Computed values

crystal, symmetry, system, method, remark, result, experiment
hexagonal ZnTe, P6422, -, DFT-LDA, -, volume per atom 24.0 Å3/atom, ZnTe (F-43m): volume 28.22 Å³/atom (diffraction)
wurtzite ZnS, P63mc, +1.5% shear strain between [0001] and [1-100], SG4, without LO-TO splitting, highest-frequency Γ mode without LO–TO splitting 336 cm-1, unstrained ZnS (F-43m): highest zone-centre phonon 276.9 cm⁻¹ (inelastic neutron scattering at room temperature)